DFT results

formula; space group; case; method; remark; result; observed
tetragonal Cs2Ba2PAs; #99; -; MACE-MPA-0 (machine-learned potential); -; lowest ω_opt(Γ) (< 0 if imaginary) 35.30 1/cm; -
tetragonal Pt3In; #139; +0.8% uniaxial deformation along [110]; SevenNet-0 (machine-learned potential); doubtful: it relaxed to a cell whose proportions differ from the given one's by over 8%; cell volume per atom 17 A^3/atom; unstrained Pt3In (Pm-3m): volume = 15.86 Å³/atom (diffraction)
monoclinic AsSbSTe2; #8; -; vdW-DF-C09; -; cell volume per atom 27 A^3/atom; -
Zr2YSe4; P2/m; -; DFT (PBEsol); -; computed band gap 0.0 eV; -